DFT results

1. tetragonal Ba2O6TaTi (P4/mmm, #123): PET-OMAD-S (machine-learned potential) volume 13.1 Å³ per atom
2. hexagonal Cu2Ga3La (P6/mmm, #191), +1.6% isotropic strain within the (10-10) plane: r2SCAN volume 17.6 Å³ per atom
3. orthorhombic ordered Sc0.25Al0.5Ga0.25N (Pmm2, #25): PBEsol volume 11.6 Å³ per atom
4. Sn3SiGe4 (Pm): PET-OMat-S (machine-learned potential) volume 27.9 Å³ per atom
5. triclinic ordered In0.5Ga0.5SbO4 (P-1, #2): LDA volume 11.6 Å³ per atom
6. orthorhombic ordered In0.8Ga0.2Sb (Imm2, #44), -2.4% isotropic strain within the (001) plane: LDA volume 31.7 Å³ per atom
7. cubic mercury(II) telluride (F-43m, #216), -1% uniaxial strain parallel to [111]: HSEsol volume 33.9 Å³ per atom [measured: unstrained HgTe (F-43m): volume 33.70 Å³/atom (diffraction)]
8. tetragonal Ir3MoRu3Ti (P4mm, #99): revTPSS volume 14.0 Å³ per atom
9. tetragonal ScTi5W2Zn4 (I4/mmm, #139): PET-OMat-S (machine-learned potential) volume 16.5 Å³ per atom
10. cubic germanium(II) sulfide (P213, #198): PBEsol+SOC volume 19.0 Å³ per atom [measured: GeS (Pnma): volume 20.54 Å³/atom (diffraction)]
11. La5TiIn2N2 (I4/mmm): WC volume 24.2 Å³ per atom
12. orthorhombic Pd5Ta (Cmmm, #65), +2.4% isotropic strain within the (010) plane: HSE06 volume 15.4 Å³ per atom
13. tetragonal BCl (P42/nmc, #137), at a pressure of 1 GPa: LDA volume 17.6 Å³ per atom [measured: BCl (P42/nmc) at ambient pressure: volume 22.29 Å³/atom (diffraction)]
14. monoclinic ordered Ge0.625Si0.375 (Pm, #6), +2.4% isotropic strain within the (001) plane: r2SCAN+rVV10 volume 22.3 Å³ per atom
15. triclinic Cd2HgS2Se (P1, #1): PET-OMAD-S (machine-learned potential) volume 22.7 Å³ per atom
16. tetragonal Cu2Mg3Pb (P4/mmm, #123): LDA volume 17.9 Å³ per atom